SnSiO4 [P2/c] by PET-OMat-S (machine-learned potential) -> volume 10.0 Å³ per atom
kesterite-type CZTSe by PET-MAD-S 1.6 (machine-learned potential) -> volume 23.2 Å³ per atom [lab value: Cu2ZnSnSe4 (I-42m): volume = 22.93 Å³/atom (diffraction)]
orthorhombic copper monotelluride, (001) plane strained biaxially by +4.5%, remaining dimensions unchanged by rVV10 (remark: without LO-TO splitting) -> top optical phonon 160 cm⁻¹
manganese telluride (MnTe) [Cmc2₁], +0.8% [100] uniaxial strain by DFT (r2SCAN) -> highest zone-centre vibration of the computed cell 196.6 cm⁻¹, largest spin moment on one atom 4.353 μB, energy relative to the unstrained cell 0.240 meV/atom, uniaxial stress, positive in tension 0.291 GPa [lab value: unstrained MnTe (P63/mmc): ordered moment = 4.35 μB (single crystal, for Mn, single-crystal neutron diffraction at 90 K)]
TaTi₄C₅ [I4/m] by SCAN -> density of states within about 0.2 eV of the Fermi level 0.202 states/eV per atom
rubidium hexafluorotantalate (RbTaF₆) [Fm-3m], +2% [111] uniaxial strain by DFT (r2SCAN) -> calculated band gap 7.28 eV
InSnF5 [Immm], -1.5% biaxial strain in the (001) plane by BEEF-vdW -> energy relative to the unstrained cell 3.385 meV/atom, mean in-plane stress, positive in tension -1.360 GPa
CsRb₃HFBr₂ [Pm] by r2SCAN+D3(BJ) (remark: doubtful: it includes the strain energy of another functional's geometry) -> energy of formation -1.84 eV per atom
AgZnVO₄ [I-4] by DFT (PBEsol) -> mean electronic relative permittivity 4.420, long-wavelength refractive index (mean over directions) 2.102, birefringence (extraordinary less ordinary index) 0.131
BaPdO₃ [C2/m] by vdW-DF -> energy of formation -1.79 eV per atom
Sc₃Pb₂ [R-3m] by DFT (r2SCAN) -> density 6.800 g/cm³, mean distance to the nearest neighbour 3.033 Å, lattice constant a 6.411 Å, lattice constant c 22.61 Å, mean distance from the Pb site to its first shell of neighbours 3.123 Å
LaPtIn3 [I4mm] by DFT (r2SCAN) -> volume 24.8 Å³ per atom
HgHCl [P1] by r2SCAN+D3(BJ) (remark: without LO-TO splitting) -> top optical phonon 4378 cm⁻¹
Ba2Ga [I4/mcm] by DFT (PBEsol) -> bulk modulus 19 GPa
BaGa2B2O7 [R32] by SevenNet-l3i5 (machine-learned potential) -> lowest optical phonon at the zone centre (negative if imaginary) -65.47 cm⁻¹
SrAlGa4 [P6/mmm], on the lattice of SrMgGa4 by DFT (r2SCAN) -> mean distance to the nearest neighbour 2.751 Å, mean distance from the Al site to its 12 nearest neighbours 2.924 Å
ZnAlGaSe₄ [I-4] by DFT (r2SCAN) (remark: doubtful: it includes the strain energy of another functional's geometry) -> energy of formation -0.88 eV per atom
TiAg₃ [P6₃/mmc], +1% isotropic strain within the (0001) plane by optB88-vdW -> density of states within about 0.2 eV of the Fermi level 1.025 states/eV per atom, spin polarisation near the Fermi level 25.54 %, largest spin moment on one atom 0.783 μB
Mg2GaSi [Amm2], -2.25% uniaxial strain along [100], other dimensions held by hybrid DFT (HSE06) -> density of states within about 0.2 eV of the Fermi level 0.151 states/eV per atom, mean Fermi velocity 10.69 10⁵ m/s, energy relative to the unstrained cell 4.397 meV/atom, uniaxial stress, positive in tension -3.333 GPa
Cs2BaSrCl6 [P4/m] by DFT (PBEsol) -> volume 36.4 Å³ per atom
V₆Nb [R-3], at the lattice parameters of Ta₆Nb by DFT (r2SCAN) (remark: without LO-TO splitting) -> top optical phonon 177 cm⁻¹
VNIBr₃ [P-1], at the lattice parameters of VNICl₃ by HSE06+D3(BJ) -> calculated smallest direct gap 2.101 eV
CaInFeF₆ [P3m1] by SevenNet-0 (machine-learned potential) -> elastic constant C11 50.15 GPa, elastic constant C12 22.47 GPa, elastic constant C13 11.68 GPa, elastic constant C33 22.32 GPa, elastic constant C44 -1399 GPa
PdSe₂Br₂Cl₄ [P-1], external pressure of 4 GPa by HSE06+D3 -> calculated smallest direct gap 2.877 eV